Calculated properties

Compound, Symmetry, Case, experimental value, Functional, Remark, Result
SrNaIn2, "Fm-3m, No. 225", "uniaxial ε_[110] = -2.4%, ε⊥ = 0", -, DFT-PBE, -, "electronic density of states near the Fermi level (within about 0.2 eV) 0.517 states/eV per atom; average band velocity magnitude at EF 7.907 10⁵ m/s; E_strained − E_unstrained 2.395 meV atom⁻¹; σ (uniaxial, tension positive) -1.132 GPa"
BaSrPd4Bi4, "C2/m, No. 12", -, -, PET-OMAD-S (machine-learned potential), without LO-TO splitting, highest-frequency Γ mode without LO–TO splitting 170 1/cm
MnP-type nickel monosilicide, "Pnma, No. 62", -, "a = 5.186, b = 3.331, c = 5.625 Å (powder X-ray diffraction, on the paper's own axes), density 5.86 g/cm³ (B31 (MnP type))", DFT-PBEsol, -, unit-cell parameter a 5.116 Å; cell parameter along the b axis 3.353 Å; length of lattice vector c 5.506 Å; crystal density 6.102 g/cm3; ⟨dNN⟩ 2.265 Å; shortest Si–neighbor distance in the first coordination shell 2.265 Å
rock-salt lead selenide, "Fm-3m, No. 225", -, "volume 28.67 Å³/atom (298 K, diffraction)", DFT (LDA), -, cell volume per atom 27 Å³ per atom
zinc-blende copper(I) bromide, -, -, volume 23.03 Å³/atom (diffraction), SevenNet-0 (machine-learned potential), -, cell volume per atom 23 Å³ per atom
tungsten disulfide, -, "2D sheet, uniaxial strain εyy = +2%, y in-plane and ⊥ shortest lattice vector", -, DFT-PBEsol, -, ⟨dNN⟩ 2.399 Å; geometric thickness (center to center of the outermost atoms) 3.117 Å; shortest W–neighbor distance in the first coordination shell 2.399 Å; maximum first-shell bond length around tungsten 2.415 Å; in-plane transverse strain -0.384 %
TiVO4, "Cmmm, No. 65", -0.8% (100) biaxial strain, -, DFT-PBE, -, magnetic moment 0.2 Bohr magnetons per atom
ThSn3, "Pm-3m, No. 221", at the lattice parameters of ThRh3, -, DFT-PBEsol, -, polycrystalline shear modulus in the Voigt-Reuss-Hill approximation 169.0 GPa; VRH-averaged elastic modulus E 445.9 GPa; elastic tensor component C11 551.1 GPa; elastic tensor component C12 341.8 GPa; elastic tensor component C44 233.0 GPa; Hill-averaged Poisson ratio 0.319
ZnCdSn2O6, "Cm, No. 8", "uniaxial ε_[001] = -2.25%, ε⊥ = 0", -, SevenNet-l3i5 (machine-learned potential), -, "E_strained − E_unstrained 1.263 meV atom⁻¹; σ (uniaxial, tension positive) -1.371 GPa"
ordered Si0.5Ge0.5, "P6_3/mmc, No. 194", -, -, DFT-PBEsol, -, electronic density of states near the Fermi level (within about 0.2 eV) 0.365 states/eV per atom; average band velocity magnitude at EF 11.18 10⁵ m/s; total-energy difference E − E_Cm 256.7 meV atom⁻¹
Ti3NiSi4, "Pm, No. 6", -1.5% uniaxial deformation along [001], -, DFT-PBE, -, unit-cell parameter a 4.978 Å; cell parameter along the b axis 3.873 Å; length of lattice vector c 6.018 Å; crystal density 4.609 g/cm3; ⟨dNN⟩ 2.445 Å; shortest Ti–neighbor distance in the first coordination shell 2.503 Å
NbWV2Se8, "Imm2, No. 44", -, -, DFT-PBEsol, -, crystal density 6.683 g/cm3; ⟨dNN⟩ 2.431 Å; unit-cell parameter a 8.579 Å; cell parameter along the b axis 8.594 Å; length of lattice vector c 6.810 Å; average Se-site bond length (3 nearest neighbors) 2.487 Å
rutile germanium dioxide, -, -, volume 9.26 Å³/atom (diffraction), DFT (LDA), -, cell volume per atom 9 Å³ per atom
ZrGeO4, I-4m2, +4.5% biaxial strain in the (110) plane, -, MACE-MPA-0+D3(BJ) (machine-learned potential), -, E_strained − E_unstrained 32.41 meV atom⁻¹; mean in-plane stress σ∥ (positive = tensile) 8.750 GPa
Mn6IrPt, P-6m2, -, -, DFT-PBE, -, electronic density of states near the Fermi level (within about 0.2 eV) 0.787 states/eV per atom
PbZnSeTe, "R3m, No. 160", -, -, HSE06@PBE, -, theoretical electronic band gap 0.7 eV